Cu2Fe2Ge4O13 (P21/m): calculated and measured properties

Volume: calculated: r²SCAN+U 11.96 Å³/atom | experiment: 11.85 Å³/atom (320 K, diffraction); 11.85 Å³/atom (290 K, diffraction); 11.85 Å³/atom (298 K, diffraction); 11.82 Å³/atom (90 K, diffraction)